First-principles data

We ran DFT (PBEsol) on SnPbC2Si8 (P1) and found that its calculated band gap is 0.00 eV.
We ran r2SCAN meta-GGA on monoclinic ZrMg2S3O (No. 8) and found that its E_f is -1.97 eV per atom.
When MnPd2In (Fm-3m) (at 2.5 GPa) is calculated with DFT-LDA, the volume per atom is 14.9 Å³ per atom.
When orthorhombic Zn4SSe2Te (No. 65) is calculated with HSE06 hybrid DFT, the electronic density of states near the Fermi level (within about 0.2 eV) is 0.120 states/eV per atom.
We ran HSE03 on orthorhombic Na2KAs (No. 59) and found that its Debye temperature from elastic constants is 227.1 K.
When tetragonal PdK2H2 (No. 139) is calculated with DFT-LDA (remark: without LO-TO splitting), the highest-frequency Γ mode without LO–TO splitting is 1746 cm^-1.
As measured, unstrained ZnS (4-layer polytype, P63mc) has a volume of 19.81 Å³/atom (diffraction). When 4H-ZnS (uniaxial strain ∥ [11-20]: +1%) is calculated with PET-MAD-S 1.6 (machine-learned potential), the volume per atom is 19.7 Å³ per atom.
We ran HSE06 hybrid DFT on Ca3AsFBr2 (P4/mmm) and found that its calculated smallest direct gap is 2.608 eV.
When rhombohedral B2PSb (No. 160) is calculated with DFT (PBEsol), the G_VRH is 108.1 GPa, the Hill-averaged Young's modulus is 253.5 GPa, the single-crystal elastic constant C11 is 278.4 GPa, the single-crystal elastic constant C12 is 55.44 GPa and the single-crystal elastic constant C13 is 43.49 GPa.
When trigonal Mo3TiS5Te3 (No. 156) is calculated with r2SCAN meta-GGA, the electronic density of states near the Fermi level (within about 0.4 eV) is 0.250 states/eV per atom.
We ran OFR2 on orthorhombic W2TaSi6 (No. 21) and found that its electronic density of states near the Fermi level (within about 0.2 eV) is 0.246 states/eV per atom.
We ran HSE06 hybrid DFT on orthorhombic Ga3InP3As (No. 38) and found that its volume per atom is 22.3 Å³ per atom.
We ran rev-vdW-DF2 on monoclinic Zr2SSe2Te (No. 8) (ε = -1.5% along [010], all other strain components zero) and found that its calculated band gap is 0.00 eV.
When Rb2Na2Mg3ZnAs4 (Fmm2) is calculated with BLYP, the volume per atom is 28.7 Å³ per atom.
We ran WC on Y2ZrScP2 (Immm) (+1.6% biaxial strain in the (001) plane) and found that its electronic density of states near the Fermi level (within about 0.2 eV) is 1.169 states/eV per atom, its ΔE vs. the undeformed cell is 6.732 meV per atom and its average in-plane stress (tensile positive) is 2.797 GPa.
We ran HSE06 hybrid DFT on monoclinic PbSi5 (No. 12) and found that its E_f is 0.19 eV per atom.